First-principles data

* HfO2 in Pbca: HSE06@PBE computed lowest direct band-gap energy E_dir 5.785 eV; vs experiment: HfO2 (monoclinic, P21/c): smallest direct gap 5.61 eV (powder, 300 K, diffuse reflectance)
* InP in P4/nmm, no. 129, free-standing 2D crystal, number of layers: 4: PBE+D3 work function Φ 5.62 eV; vs experiment: InP (zincblende, F-43m): work function 4.65 eV
* rutile VO2 in P42/mnm, (100) surface, 6.8 Å film: GGA-PBEsol work function Φ 5.68 eV; vs experiment: VO2 (P21/c): work function 4.81 eV
* HfSn2S6 in C2/m, no. 12: PET-OMat-S+D3(BJ) (machine-learned potential) bulk modulus K 39 GPa
* (110) MnCoPdNi surface in Pmm2, no. 25, t_film = 8.5 Å: r²SCAN work function Φ 4.62 eV
* TaMo3S4Se4 in P3m1, neutral Se vacancy (site 1 of 4), 36-atom cell: GFN1-xTB (tight binding) (remark: doubtful: it relaxed to a cell whose proportions differ from the given one's by over 8%) density of states N(E) averaged over approximately EF ± 0.4 eV 0.296 states/eV per atom
* MoNi in P4/mmm, no. 123: SevenNet-l3i5 (machine-learned potential) elastic constant C44 112.8 GPa, Poisson's ratio (Voigt–Reuss–Hill average) 0.405, longitudinal sound velocity vl (polycrystalline) 6.050 km s⁻¹, isotropic aggregate VS 2.422 km s⁻¹, θD from the mean sound velocity 345.9 K
* (001) VSi2 surface in Fddd, no. 70, t_film = 8.3 Å: DFT-LDA mean NN distance 2.434 Å, film thickness (nucleus to nucleus) 6.382 Å, smallest interatomic separation 2.382 Å
* Mg2Zn3CdO6 in Cm, no. 8: GGA-PBEsol formation energy from the elements -1.76 eV/atom
* Al4P2NAs in Pm: GGA-PBE average volume per atom 18.5 Å3/atom
* HgTe, (110) film, about 12 Å thick, with Se for the outermost Te: GGA-PBEsol ionisation energy 5.08 eV
* Al2B4N3P3 in Cm, no. 8: DFT-LDA density of states N(E) averaged over approximately EF ± 0.4 eV 0.094 states/eV per atom
* BN in P-6m2, no. 187: HSEsol computed lowest direct band-gap energy E_dir 5.792 eV; vs experiment: BN (hexagonal (layered), P63/mmc): smallest direct gap 6.42 eV (film, 300 K, photocurrent excitation spectroscopy)
* GeBi2Te4 in R-3m, no. 166, free-standing 2D crystal, 1L: DFT-LDA electron band mass 0.10 m_0
* (100) monoclinic InGaO3 surface in C2/m, no. 12, t_film = 12.7 Å: GGA-PBE ionisation energy 6.76 eV
* ZrCl4 in P2/c, no. 13: DFT-LDA computed VBM–CBM gap 3.44 eV